the zinc aluminum sulfide Zn5Al2S8 (I-4m2) was studied in PBEsol, where its static dielectric constant equals 8.9.
Within r2SCAN+SOC, C3NbSi2 (P63mc) is found to have a formation energy of -0.08 eV/atom.
Within LDA, the gold indium sulfide AuInS2 (P-4m2) is found to have a calculated band gap of 0.00 eV.
C6CrMoSi4 (P3m1) was studied in PBEsol, where its density of states within about 0.4 eV of the Fermi level equals 0.286 states/eV per atom, its spin polarisation near the Fermi level equals 15.15 %, its shear modulus (Hill average) equals 119.6 GPa, its Young's modulus (Hill average) equals 302.7 GPa, its elastic constant C11 equals 409.5 GPa and its elastic constant C12 equals 132.7 GPa.
As measured, GeMg2O4 (spinel, Fd-3m) has an optical gap of 5.1 eV (film, spectroscopic ellipsometry). Within HSE06, spinel GeMg2O4 (+3.6% axial strain in the [001] direction) is found to have a calculated smallest direct gap of 5.058 eV.
AgGaGeSe4 (I-4) was studied in PBEsol, where its volume equals 24.4 Å³/atom.
Experimentally, unstrained AsGa (F-43m) has a volume of 22.59 Å³/atom (diffraction). SC16 AsGa (+1% axial strain in the [001] direction) was studied in HSE06, where its volume equals 21.2 Å³/atom.
Within HISS, Ti2CoN (Cmcm) is found to have a calculated band gap of 0.00 eV.
Mg2ZnCdS4 (I-4) was studied in LDA+U, where its electron effective mass equals 0.21 m_e.
Within r2SCAN+D3(BJ), the lithium mercury bromide LiHgBr3 (C2/m) is found to have a mean distance from the Br site to its first shell of neighbours of 2.663 Å.
Within HSE06, Ge3S2Se3Sn2 (R3m) (-1.5% axial strain in the [0001] direction) is found to have a volume of 23.9 Å³/atom.
Within RS-DDH, CaGa4P4S (R3m) is found to have a calculated band gap of 1.69 eV.
Within r2SCAN, alpha′-Ag3In (sheared by +3.6% between the [110] and [001] axes) is found to have a lowest optical phonon at the zone centre (negative if imaginary) of 87.29 cm⁻¹.
Within SevenNet-0 (machine-learned potential), LaAgCdSb2 (P3m1) (+1.5% shear strain between [11-20] and [1-100]) (remark: without LO-TO splitting) is found to have a highest zone-center phonon of 135 cm-1.
the Mg-La-Y compound MgLa2Y (P4mm) (-0.8% (001) biaxial strain) was studied in r2SCAN, where its lattice constant a equals 3.749 Å, its lattice constant c equals 9.305 Å, its density equals 4.966 g/cm³, its mean distance to the nearest neighbour equals 3.430 Å, its shortest distance from Y to its first shell of neighbours equals 3.297 Å and its longest distance from Y to its first shell of neighbours equals 3.749 Å.
When CuInS2 (chalcopyrite, I-42d) is measured, the band gap is 1.53 eV (300 K). When CuInS2 (roquesite, I-42d) is measured, the hole mass is 1.3 m_e (Hall effect). CuAu-ordered CuInS2 (P-4m2) was studied in HSEsol, where its calculated smallest direct gap equals 1.181 eV and its hole mass (harmonic mean over directions) equals 0.351 m_e.
SrCdSi (P63/mmc) was studied in PET-OMat-S (machine-learned potential), where its formation energy equals -0.35 eV/atom.
Within HSE06, Ca2Cl3O2 (C2/m) (uniaxially strained by -3% along [100], zero transverse strain) is found to have a calculated band gap of 0.00 eV.
Within r2SCAN, O4Sc4SiSn (Cmmm) is found to have a formation energy of -2.57 eV/atom.
the barium lanthanum manganese oxide BaLaMnO4 (I4mm) was studied in MGGAC, where its density of states within about 0.2 eV of the Fermi level equals 0.135 states/eV per atom, its spin polarisation near the Fermi level equals 100 % and its largest spin moment on one atom equals 3.777 μB.
Within vdW-DF, the Sr-Ru-Zn compound SrRuZn (P-6m2) is found to have a lowest optical phonon at the zone centre (negative if imaginary) of 108.8 cm⁻¹.
Within PBEsol, CuAgCdSnS2Te2 (C2) (remark: without LO-TO splitting) is found to have a highest zone-center phonon of 290 cm-1.
Within PBEsol, ZnMg3S3Se (R3m) (on the lattice of CdMg3S3Se) (remark: without LO-TO splitting) is found to have a highest zone-center phonon of 363 cm-1.
the platinum palladium arsenide PtPd5As (P4/mmm) was studied in r2SCAN, where its lattice constant a equals 3.954 Å, its lattice constant c equals 7.004 Å, its density equals 12.16 g/cm³ and its mean distance to the nearest neighbour equals 2.567 Å.